A (010) surface slab of Cu5 Sb1 (ca. 8 Å thick, outermost antimony exchanged for lead) was studied in HSE, where its calculated bandgap equals 0.00 eV.
As1 S2 Tl1 (P-1) was studied in HSE, where its calculated bandgap equals 1.61 eV. Experiment gives As1 S2 Tl1 (lorandite, P21/c) a band gap of 2.25 eV (single crystal, polarized optical spectroscopy).